DFT results

rhombohedral AgBiTe2 [R-3m], initial symmetry R-3m by PBEsol → density of electronic states g(E) within roughly 0.4 eV on either side of the Fermi level 0.246 states/eV per atom, structural energy difference relative to the R3m form -178.5 meV atom⁻¹
ZrTiO4 [I41md] by HSE06 → computed E_g 3.93 eV [experimental value: ZrTiO4 (alloy, Pbcn): band gap = 3.65 eV (diffuse reflectance at room temperature)]
orthorhombic BaPdS2 [Cmcm], -1% (001) biaxial strain by HSE06 → m_e* 0.51 m_e
monoclinic TiTaO4 [C2/m] by r2SCAN → volume per atom 13.0 Å^3/atom